Computed values

Ta₃Ti₂ in I4/mmm by r2SCAN+SOC (remark: doubtful: it includes the strain energy of another functional's geometry) → formation energy per atom 0.09 eV atom⁻¹
Ga₃GeCN₃ in Pm, under 4.5 GPa by r2SCAN → ε_s 10.0
BaSr₅Se₃Te₃ in Cm by r2SCAN+rVV10 → formation energy per atom -2.20 eV atom⁻¹
MgAgP in P4/nmm by PBEsol → C44 39.32 GPa, Poisson's ratio ν_H in the Hill approximation 0.319, longitudinal acoustic velocity (polycrystalline average) 5.116 km/s, aggregate shear-wave velocity V_S 2.640 km/s, θ_D from the mean sound velocity 340.5 K
MnP-type PtGe, biaxially strained by +3% in the (001) plane by HSE06 → DOS within ~0.2 eV of E_F 0.205 states/eV per atom, strain energy 21.35 meV/atom, avg. in-plane stress (+ = tension) 6.534 GPa
Pb2CaS3 in P-3m1 by HSE06 → theoretical band gap E_g 1.71 eV
SnSiC in P-3m1, +1.5% uniaxial strain along [1-100] by r2SCAN → DOS within ~0.2 eV of E_F 0.074 states/eV per atom, strain energy 2.322 meV/atom, σ_uniaxial (tensile > 0) 2.817 GPa
Pt₅AlGa in P4/mmm by PBEsol → C33 252.4 GPa, C44 104.1 GPa, Poisson's ratio ν_H in the Hill approximation 0.330, longitudinal acoustic velocity (polycrystalline average) 4.409 km/s, aggregate shear-wave velocity V_S 2.221 km/s, θ_D from the mean sound velocity 298.0 K
HfZnAl₂ in I4/mmm by SevenNet-l3i5 (machine-learned potential) → lowest ω_opt(Γ) (< 0 if imaginary) 74.70 1/cm
TiB in I4₁/amd by PBEsol → mean atomic volume 10.4 Å3/atom [expt.: TiB (Pnma): volume = 10.67 Å³/atom (diffraction)]
AgAlS2 in P3m1, -0.5% biaxial strain in the (10-10) plane by LDA → theoretical band gap E_g 1.62 eV [expt.: unstrained AgAlS2 (I-42d): band gap = 3.13 eV (single crystal, room-temperature gap)]
Bi₂O₂S in Pnnm, ε_[001] = +1%, uniaxial by r2SCAN+D3(BJ)+SOC → theoretical direct band gap 1.308 eV